DFT results

HSE03 run on intermetallic CoAuSn4 (space group P4/mmm, no. 123) (remark: without LO-TO splitting) finished: highest Γ-point phonon frequency = 175 cm⁻¹
GGA-PBEsol run on intermetallic SrAuSn3 (space group I4mm, no. 107) (remark: without LO-TO splitting) finished: highest Γ-point phonon frequency = 174 cm⁻¹
GGA-PBEsol run on RuCuGa (space group P4/nmm) (remark: without LO-TO splitting) finished: highest Γ-point phonon frequency = 255 cm⁻¹
SevenNet-l3i5 (machine-learned potential) run on intermetallic RuRh2Pt (space group I-4m2, no. 119) (remark: without LO-TO splitting) finished: highest Γ-point phonon frequency = 198 cm⁻¹
Stillinger-Weber (force field) run on ordered ZnS0.5Te0.5 (space group P3m1, no. 156) (remark: without LO-TO splitting) finished: highest Γ-point phonon frequency = 439 cm⁻¹
r²SCAN run on magnesium cadmium zinc selenide (MgCdZn3Se5) (space group R3m, no. 160), same cell size and shape as MgCdZn3S5 (remark: without LO-TO splitting) finished: highest Γ-point phonon frequency = 388 cm⁻¹
GGA-PBEsol run on GaAl3P2Sb2 (space group R3m, no. 160) (remark: without LO-TO splitting) finished: highest Γ-point phonon frequency = 425 cm⁻¹
r²SCAN run on RuPSe (space group P21/c, no. 14), at 6 gigapascals (remark: without LO-TO splitting) finished: highest Γ-point phonon frequency = 404 cm⁻¹
r²SCAN run on Sr2CoAuN (space group P4/mmm) (remark: without LO-TO splitting) finished: highest Γ-point phonon frequency = 775 cm⁻¹
vdW-DF3-opt2 run on AlB2-type NbB2, biaxially strained by +1.6% in the (10-10) plane (remark: without LO-TO splitting) finished: highest Γ-point phonon frequency = 801 cm⁻¹
GGA-PBEsol run on AlIn3N2PAs (space group P1, no. 1) (remark: without LO-TO splitting) finished: highest Γ-point phonon frequency = 644 cm⁻¹
r²SCAN run on intermetallic Ni2CuPb (space group I4/mmm, no. 139) (remark: without LO-TO splitting) finished: highest Γ-point phonon frequency = 212 cm⁻¹
r²SCAN run on Sr2SF2 (space group P-3m1, no. 164) (remark: without LO-TO splitting) finished: highest Γ-point phonon frequency = 290 cm⁻¹
HSE run on intermetallic Co4Al3Sn (space group P4/mmm, no. 123) (remark: without LO-TO splitting) finished: highest Γ-point phonon frequency = 434 cm⁻¹
r²SCAN run on Hg2Zn2Se3Te (space group Cm, no. 8), biaxially strained by +2.4% in the (001) plane (remark: without LO-TO splitting) finished: highest Γ-point phonon frequency = 200 cm⁻¹
GGA-PBEsol run on scandium gallium aluminum nitride (Sc3GaAl2N6) (space group P3m1, no. 156) (remark: without LO-TO splitting) finished: highest Γ-point phonon frequency = 765 cm⁻¹
r2SCAN+D4 run on hexagonal ZnSe, biaxially strained by -4.5% in the (10-10) plane (remark: without LO-TO splitting) finished: highest Γ-point phonon frequency = 247 cm⁻¹; vs experiment: unstrained ZnSe (zinc blende, F-43m): highest zone-centre phonon 205 cm⁻¹ (powder, 300 K, Raman scattering)
PET-OMat-S (machine-learned potential) run on Nb2CuCS2 (space group P3m1, no. 156), biaxially strained by -1.5% in the (11-20) plane (remark: without LO-TO splitting) finished: highest Γ-point phonon frequency = 611 cm⁻¹
rVV10 run on SnSTe (space group C2/m, no. 12), biaxially strained by +1.6% in the (100) plane (remark: without LO-TO splitting) finished: highest Γ-point phonon frequency = 244 cm⁻¹
MEAM (force field) run on intermetallic Mn3Fe2 (space group P4/mmm, no. 123) (remark: without LO-TO splitting) finished: highest Γ-point phonon frequency = 242 cm⁻¹
HSE06+D3(BJ) run on hafnium vanadium sulfide (HfVS4) (space group P2/m, no. 10) (remark: without LO-TO splitting) finished: highest Γ-point phonon frequency = 367 cm⁻¹
HSE run on cesium cadmium bismuth chloride (CsCdBiCl6) (space group P312, no. 149) (remark: without LO-TO splitting) finished: highest Γ-point phonon frequency = 250 cm⁻¹
r²SCAN run on magnesium molybdenum nitride (MgMoN2) (space group P63/mmc, no. 194), biaxially strained by +3% in the (10-10) plane (remark: without LO-TO splitting) finished: highest Γ-point phonon frequency = 752 cm⁻¹
HSE run on Ba4PtP (space group P2/m), -1% biaxial strain in the (010) plane (remark: without LO-TO splitting) finished: highest Γ-point phonon frequency = 209 cm⁻¹